First-principles data

crystal; space group; system; functional; remark; result; observed
ScZr2N3; C2/m, #12; -; PBEsol; -; density of states within about 0.4 eV of the Fermi level 0.273 states/eV per atom; -
Ga2Al2As3Sb; C2; -; optB88-vdW; doubtful: it includes the strain energy of another functional's geometry; formation energy -0.37 eV/atom; -
LaGd2Pb9; P-3m1, #164; -; PBEsol; -; net magnetic moment 1.13 μB/atom; -
CoPdNi4; P3m1, #156; +2.4% uniaxial strain along [11-20]; PET-OMat-S (machine-learned potential); -; volume 11.8 Å³/atom; -
Li3SbSe4; I-42m, #121; on the lattice of Li3SbS4; r2SCAN; -; static dielectric constant 7.3; -
InAlB2N4; Pm, #6; -; M05; -; calculated smallest direct gap 4.405 eV; -
RbK3Na4S4; I4mm, #107; -; HSE06; doubtful: it includes the strain energy of another functional's geometry; energy of mixing from KNaS and RbNaS in the P4/nmm structure 2.445 meV/atom; -
Zr3S2Se4; R3, #146; at 0.5 GPa; SevenNet-l3i5+D3(BJ) (machine-learned potential); -; volume 23.6 Å³/atom; -
AgSn3; P4/mmm, #123; -; HSE06; -; "density of states within about 0.2 eV of the Fermi level 0.423 states/eV per atom; mean Fermi velocity 10.23 10⁵ m/s; shear modulus (Hill average) 4.73 GPa; Young's modulus (Hill average) 13.82 GPa; elastic constant C11 83.24 GPa; elastic constant C12 42.87 GPa"; -
NaSrP; F-43m, #216; -; LDA; -; calculated smallest direct gap 1.779 eV; -
BeCd3Te4; Pmm2, #25; -; PBEsol; -; formation energy -0.34 eV/atom; -
ordered Zn0.5Hg0.5Te; P3m1, #156; +3% biaxial strain in the (11-20) plane, other dimensions held; HSE06; -; "calculated smallest direct gap 0.415 eV; energy relative to the unstrained cell 16.70 meV/atom; mean in-plane stress, positive in tension 2.725 GPa"; -
Sr2ZnO3; Pnma, #62; -; AM05; -; calculated smallest direct gap 2.662 eV; -
WTiC2; Amm2, #38; -; PET-OMat-S (machine-learned potential); without LO-TO splitting; highest zone-center phonon frequency 684 cm-1; -
SrCaHf2N4; P4mm, #99; +1.6% biaxial strain in the (001) plane, other dimensions held; PBEsol; -; "energy relative to the unstrained cell 7.120 meV/atom; mean in-plane stress, positive in tension 4.336 GPa"; -
Mo2CuRh; Pmm2, #25; -; AM05; -; "density of states within about 0.2 eV of the Fermi level 0.723 states/eV per atom; mean Fermi velocity 3.900 10⁵ m/s"; -
PdSe2Br6; P-1; at 3 GPa; HSE06+D3; doubtful: it relaxed to a cell whose proportions differ from the given one's by over 8%; calculated smallest direct gap 2.178 eV; -
BaCa8AsP5; P1, #1; -; r2SCAN; -; "mean electronic relative permittivity 6.360; long-wavelength refractive index (mean over directions) 2.522"; -
Pd3IrGeSi3; R3, #146; -; PET-OMat-S (machine-learned potential); -; "shear modulus (Hill average) 18.35 GPa; Young's modulus (Hill average) 52.82 GPa; elastic constant C11 193.9 GPa; elastic constant C12 121.5 GPa; elastic constant C13 120.0 GPa; elastic constant C33 190.4 GPa"; -
Rb2AuF; R-3m, #166; -; r2SCAN; -; mean electron effective mass 0.46 m_e; -
stannite-type Cu2HgGeS4; -; +1% biaxial strain in the (110) plane; r2SCAN; -; "lattice constant a 5.513 Å; lattice constant c 10.60 Å; density 5.449 g/cm³; mean distance to the nearest neighbour 2.312 Å; shortest distance from Hg to its first shell of neighbours 2.573 Å; longest distance from Hg to its first shell of neighbours 2.579 Å"; "unstrained Cu2HgGeS4 (I-42m): a = 5.48, c = 10.532 Å (powder X-ray diffraction); unstrained Cu2HgGeS4 (low-temperature tetragonal, I-42m): density = 5.5339 g/cm³ (calculated from X-ray cell)"
NbW; Cmmm; -; PBEsol; -; "electron-phonon coupling constant λ 0.272; electrons' mean free path at 300 K 16.31 nm"; -
chalcopyrite magnesium silicon nitride; I-42d, #122; at 20 GPa; mBJ; -; calculated band gap 5.38 eV; MgSiN2 (Pna21) at ambient pressure: band gap = 5.6 eV (X-ray emission and absorption)
RuTi; R-3m, #166; -; HSE06; -; calculated band gap 0.00 eV; RuTi (B2, Pm-3m): band gap = 0 eV (a metal, no gap)
Ag2AsOF5; Imm2, #44; -; HSE06; -; calculated band gap 3.31 eV; -
TaRu5; Cmmm, #65; -; MS-B86bl; -; density of states within about 0.2 eV of the Fermi level 0.958 states/eV per atom; -
Mg2Cd3Se3Te2; R3m; -1.2% uniaxial strain along [0001]; B1WC; -; calculated smallest direct gap 1.247 eV; -
CsLiZnO2; P3m1; -; HSE06; -; calculated smallest direct gap 3.365 eV; -
Sc3Hf2AlRh6; Immm, #71; -2.4% biaxial strain in the (010) plane; AM05; -; calculated band gap 0.00 eV; -
TaRhNi4; F-43m; +0.75% biaxial strain in the (001) plane; r2SCAN; -; calculated band gap 0.00 eV; -
Al2Ga3P3Se3; Pm, #6; -; PBEsol; -; bulk modulus 57 GPa; -
Fe3CoNi; Cmcm, #63; -; PET-OMat-S (machine-learned potential); -; "shear modulus (Hill average) 51.61 GPa; Young's modulus (Hill average) 140.3 GPa; highest zone-centre vibration of the computed cell 299.5 cm⁻¹; Poisson's ratio (Hill average) 0.359; longitudinal speed of sound in a polycrystal 5.309 km/s; transverse speed of sound in a polycrystal 2.489 km/s"; -